{"formula": "Ti2SnCN2", "sg": "P3m1, trigonal", "xc": "r2SCAN meta-GGA", "remark": "doubtful: it includes the strain energy of another functional's geometry", "heat of formation [eV per atom]": -0.74}
{"formula": "rutile-type NiF2", "xc": "DFT (PBEsol)", "volume [Å3/atom]": 10.9, "experiment": "volume = 11.11 Å³/atom (diffraction)"}
{"formula": "YAlSe3", "sg": "R3c, rhombohedral", "xc": "DFT (PBEsol)", "calculated E_g (direct) [eV]": 1.466}
{"formula": "CaIn2SbP", "sg": "P63mc", "xc": "SevenNet-0 (machine-learned potential)", "heat of formation [eV per atom]": -0.48}
{"formula": "MgSiN2", "sg": "P3m1, trigonal", "case": "at p = 3 GPa", "xc": "DFT (PBE)", "unit cell dimension a [angstrom]": 3.089, "lattice parameter c [angstrom]": 5.265, "mass density [g/cc]": 3.069, "avg. NN distance r_NN [angstrom]": 1.785, "avg. NN distance at the Mg site (4 neighbors) [angstrom]": 2.003, "experiment": "MgSiN2 (Pna21) at ambient pressure: density = 3140 kg/m³ (ceramic, 300 K)"}
{"formula": "PdPt5Ge3", "sg": "Amm2", "case": "at 12 GPa", "xc": "DFT (PBEsol)", "volume [Å3/atom]": 14.4}
{"formula": "WNbAl6", "sg": "P4/mmm", "xc": "DFT (PBEsol)", "mass density [g/cc]": 5.982, "avg. NN distance r_NN [angstrom]": 2.694, "unit cell dimension a [angstrom]": 3.810, "lattice parameter c [angstrom]": 8.390, "avg. NN distance at the W site (12 neighbors) [angstrom]": 2.770}
{"formula": "KInS2", "sg": "R-3m, rhombohedral", "case": "under biaxial strain of -0.75% in the (0001) plane", "xc": "DFT (PBEsol)", "volume [Å3/atom]": 23.3, "experiment": "unstrained KInS2 (C2/c): volume = 27.91 Å³/atom (diffraction)"}
{"formula": "TaNbO5", "sg": "Pmn21", "case": "+2% uniaxial strain along [001]", "xc": "PET-MAD-S 1.6 (machine-learned potential)", "volume [Å3/atom]": 14.0}
{"formula": "Nb2AlC MAX phase", "sg": "P63/mmc", "case": "-3% biaxial strain in the (11-20) plane, other dimensions held", "xc": "DFT (PBE)", "avg. NN distance r_NN [angstrom]": 2.304, "shortest center-to-vertex distance in the Al coordination polyhedron [angstrom]": 2.783, "longest Al bond length in the first coordination shell [angstrom]": 3.116}
{"formula": "LaTaO4", "sg": "Cmc21, orthorhombic", "xc": "DFT (PBEsol)", "volume [Å3/atom]": 13.5, "experiment": "volume = 13.72 Å³/atom (diffraction)"}
{"formula": "KLaZrRuO6", "sg": "F-43m, cubic", "xc": "DFT (PBEsol)", "volume [Å3/atom]": 12.8}
{"formula": "GaAlSb2", "sg": "Cm, monoclinic", "case": "Cm ordering, 56% unlike pairs", "xc": "PET-MAD-S 1.6 (machine-learned potential)", "volume [Å3/atom]": 29.2}
{"formula": "Pb2TiSnO6", "sg": "P4mm, tetragonal", "xc": "DFT-LDA", "remark": "doubtful: it relaxed to a cell whose proportions differ from the given one's by over 8%", "volume [Å3/atom]": 12.7}
{"formula": "B6N5As", "sg": "Cm, monoclinic", "case": "at p = 8 GPa", "xc": "PET-MAD-S 1.6 (machine-learned potential)", "volume [Å3/atom]": 6.9}
{"formula": "Sb2Se2Te", "sg": "R-3m", "case": "+3% biaxial strain in the (0001) plane, other dimensions held", "xc": "PBE0@PBE", "calculated E_g (direct) [eV]": 1.020}
{"formula": "Pb2HgS2Te", "sg": "P3m1, trigonal", "xc": "DFT (PBEsol)", "K_0 [GPa]": 28}
{"formula": "LuSe", "sg": "P63/mmc, hexagonal", "xc": "DFT (PBE)", "remark": "doubtful: it includes the strain energy of another functional's geometry", "relative energy (rocksalt phase = 0) [meV per atom]": 19.65}
{"formula": "ZrTi3N4", "sg": "Pm-3m", "xc": "r2SCAN meta-GGA", "heat of formation [eV per atom]": -1.88}
{"formula": "Mg2CdZn3O6", "sg": "P3m1, trigonal", "xc": "HSE03", "calculated bandgap energy [eV]": 2.78}
{"formula": "beta-NaFeO2-type ZnGeN2", "case": "under biaxial strain of +1.2% in the (010) plane", "xc": "DFT (PBE)", "volume [Å3/atom]": 11.9, "experiment": "unstrained ZnGeN2 (Pna21): volume = 11.40 Å³/atom (diffraction)"}
{"formula": "gamma-Ge3N4", "sg": "Fd-3m, cubic", "xc": "r2SCAN meta-GGA", "volume [Å3/atom]": 9.9}
{"formula": "PbGeSiN4", "sg": "I212121", "xc": "PET-OMAD-S (machine-learned potential)", "heat of formation [eV per atom]": -0.06}
{"formula": "SrCaRu2O6", "sg": "I-42m", "case": "at 12 GPa", "xc": "DFT (PBEsol)", "unit cell dimension a [angstrom]": 5.311, "lattice parameter c [angstrom]": 7.729, "mass density [g/cc]": 6.487, "avg. NN distance r_NN [angstrom]": 2.026}